We ran HSE06 hybrid DFT on RbAgPd2F6 (R32) and found that its average volume per atom is 15.4 Å3/atom.
We ran r2SCAN meta-GGA on scheelite-type SrMoO4 (I41/a) and found that its average volume per atom is 14.6 Å3/atom. Experimentally, it has a volume of 14.71 Å³/atom (diffraction).
We ran r2SCAN meta-GGA on TlBaLaCuO5 (No. 5) and found that its site magnetic moment (max.) is 0.50 μ_B, its magnetic polarization J is 0.00 T and its lowest energy among non-FM spin configurations, referenced to FM is -74.4 meV per magnetic atom.
We ran r2SCAN+U+rVV10 on the potassium iron fluoride K3Fe8F24 (No. 5) (remark: the magnetic order is undecided) and found that its magnetization M is 0.20 μB/atom.
We ran DFT (PBE) on CsLi2Au2 intermetallic (No. 139) and found that its average volume per atom is 27.7 Å3/atom.
We ran r2SCAN meta-GGA on Ti3Co6Ge2As (No. 139) and found that its average volume per atom is 12.3 Å3/atom.
We ran HSE06 hybrid DFT on the copper titanium oxide Cu2Ti2O5 (No. 12) and found that its theoretical bandgap energy is 2.46 eV.
We ran r2SCANh on Li2MoO4 (I-4) and found that its heat of formation is -2.25 eV atom⁻¹. Measurements on Li2MoO4 (R-3) find a formation enthalpy of -363.36 kcal/mol (298 K).
When PtAu7In2 intermetallic (No. 65) (no spin) is calculated with r2SCAN meta-GGA, the bulk modulus B is 145 GPa.
When the sodium lead iron oxide NaPbFe2O6 (No. 149) is calculated with r2SCAN meta-GGA (remark: the magnetic order is undecided), the site magnetic moment (max.) is 3.89 μ_B, the magnetic polarization J is 0.25 T and the lowest energy among non-FM spin configurations, referenced to FM is -15 meV per magnetic atom.
We ran DFT (PBE) on Cs4Pd2Sn9 intermetallic (No. 107) and found that its magnetization M is 0.00 μB/atom.
We ran r2SCAN meta-GGA on Rb2Tl4O7 (P-31m) and found that its heat of formation is -0.97 eV atom⁻¹.
When Cs2InSbI6 (No. 225) is calculated with r2SCAN meta-GGA, the average volume per atom is 47.9 Å3/atom.
When GdAgAu intermetallic (No. 62) is calculated with r2SCAN meta-GGA, the magnetization M is 0.00 μB/atom.
When TbCoGa intermetallic (No. 62) (no spin) is calculated with DFT (PBE), the average volume per atom is 17.9 Å3/atom.
We ran r2SCAN+U on the potassium manganese vanadium oxide KMnVO4 (No. 161) and found that its theoretical bandgap energy is 3.03 eV.